Calculated properties

WC run on tetragonal PdMnSb in I-4m2 (remark: not the ground state) finished: D(E) averaged from about 0.4 eV below to about 0.4 eV above EF = 0.455 states/eV per atom, largest single-site spin moment (m_max) = 4.016 Bohr magnetons [experiment: PdMnSb (F-43m): ordered moment = 3.95 μB (for Mn, XMCD sum rules)]
revPBE run on rorisite (CaFCl) in P4/nmm, (100) biaxial strain, ε = +2.4% finished: computed band-gap energy = 5.7 eV
HSEsol run on trigonal Bi2ScLuO6 in P3m1 finished: computed band-gap energy = 2.6 eV
DFT (PBEsol) run on Hf2Se3S, isolated sheet finished: unit-cell edge length a = 3.685 angstrom, b = 6.366 angstrom, ⟨dNN⟩ = 2.592 angstrom, height difference Δz between the highest and lowest atoms = 3.188 angstrom, shortest Se–neighbor distance in the first coordination shell = 2.652 angstrom, longest Se bond length in the first coordination shell = 2.669 angstrom